Simulation summary

- lithium barium phosphide (LiBaP) (No. 194), (112̄0)-oriented surface, film thickness 4.5 Å: HSEsol theoretical lowest direct band-gap energy E_dir 0.710 eV
- PtPdTe₃S (No. 156), 2D form, 2-layer slab: rVV10 cleavage energy 0.92 J/m2
- RaCuB₂O₅ (No. 5), neutral Cu self-interstitial, simulation box of 27 atoms: PBEsol+SOC largest local spin magnetic moment μ_spin 0.548 Bohr magnetons, maximum on-site orbital magnetic moment (absolute value) 0.040 Bohr magnetons
- Ta-W-Cr compound Ta₄WCr (No. 123), (110)-oriented surface, film thickness 6.7 Å: DFT (PBEsol) surface energy 2.92 J/m2
- SrSn2 (P-3m1), Bi substituting for Sn, 1 in 18: DFT (r2SCAN) cell length a 4.618 Å, c 5.428 Å, doped-site bond distance d_avg, averaged over the 3 nearest neighbours 3.058 Å, relative change in mean atomic volume 0.952 %
- YTaN2O (Pmc21), Zr substituting for Y (next to 6 N and 2 O), 1 in 8: hybrid DFT (HSE06) theoretical maximum bandgap in the neighbourhood of the Fermi energy 2.345 eV, theoretical energy gap between occupied and unoccupied states 0.000 eV [experiment: undoped YTaN2O (alloy, Pnma): band gap 2.1 eV (diffuse reflectance)]
- Co-Ag-Cu compound CoAg₃Cu₂ (No. 156), (112̄0)-oriented surface, film thickness 8.2 Å: hybrid DFT (HSE06) (remark: doubtful: it includes the strain energy of another functional's geometry) surface energy 0.98 J/m2
- radium silver tin selenide (RaAg₂SnSe₄) (No. 23), (001)-oriented surface, film thickness 8.5 Å: HISS (remark: doubtful: it includes the strain energy of another functional's geometry) surface energy 0.24 J/m2
- (100) Rb₂VF₂Br₄ surface (No. 139), film thickness 11.2 Å: MACE-MPA-0 (machine-learned potential) surface energy 0.06 J/m2
- CaMg4Rh (Pmma), Ag substituting for Mg (6-fold site), 1 in 16: DFT (r2SCAN) near-Fermi-level density of states (DOS, window half-width ≈ 0.4 eV) 0.480 states/eV per atom
- C38-type MnAlGe: DFT (PBEsol) cell length a 3.847 Å, c 5.833 Å, mass density 5.944 g/cm³, mean NN distance 2.507 Å, minimum nearest-neighbour distance 2.503 Å [experiment: a = 3.914 Å, density 5.65 g/cm³ (tetragonal)]
- zinc cadmium tin arsenide (ZnCdSn₂As₄) (No. 1): vdW-DF3-opt1 (remark: doubtful: it includes the strain energy of another functional's geometry) formation energy from the elements -0.11 eV/atom
- (100) UPS surface (No. 129), film thickness 3.7 Å: DFT (PBEsol) magnetic moment 0.88 μB/atom
- BaCdOPo (No. 186), neutral Ba self-interstitial, supercell size: 32 atoms, reference: pure elements: DFT (PBEsol) (remark: doubtful) defect formation energy 1.60 eV
- Pd-Cu compound Pd₃Cu₁₃ (No. 38), neutral Pd vacancy (next to 11 Cu and 1 Pd), supercell size: 32 atoms, chemical potential limit: Pd-rich: hybrid DFT (HSE06) (remark: doubtful: it includes the strain energy of another functional's geometry) defect formation energy 1.65 eV
- potassium titanium tungsten nitride (K₂TiWN₄) (No. 82), neutral Ti vacancy, simulation box of 40 atoms: DFT (PBEsol) M_tot per cell 4 Bohr magnetons, largest local spin magnetic moment μ_spin 0.311 Bohr magnetons
- Ag2Sn3Se8 (C2/m), In substituting for Sn (site 2 of 2), 1 in 6: rev-vdW-DF2 (remark: doubtful: it includes the strain energy of another functional's geometry) ΔE_sub 0.08 eV
- (101) Co₅BSi₂ surface (No. 140), film thickness 3.8 Å: DFT (r2SCAN) mean NN distance 2.111 Å, geometric slab thickness excluding atomic radii 2.548 Å, minimum nearest-neighbour distance 1.823 Å
- Sc-Co-Al compound Sc₂CoAl₃ (No. 194): DFT (PBEsol) (remark: without LO-TO splitting) maximum zone-center phonon frequency (no LO-TO splitting) 475 cm^-1
- ferroelectric LiNbO₃, Ca dopant on a Li site, 1 of 8 replaced: MS-PBEl (remark: doubtful: it includes the strain energy of another functional's geometry) ΔE_sub -0.29 eV
- Y-Co-Ga compound Y₄Co₃Ga (No. 25): WC magnetic moment 0.12 μB/atom
- calcium palladium zinc silicide (Ca₂PdZn₄Si₃) (No. 115), Cd dopant on a Ca site, 1 of 8 replaced: r2SCAN+SOC near-Fermi-level density of states (DOS, window half-width ≈ 0.4 eV) 0.301 states/eV per atom
- Sr₄Pt₂Cu₆PbAs₇ (No. 8), dopants far apart: hybrid DFT (HSE06) near-Fermi-level density of states (DOS, window half-width ≈ 0.4 eV) 0.295 states/eV per atom
- YMoN3 (C2/c), (001) surface, 5.8 Å film: N12 electron affinity χ 3.51 eV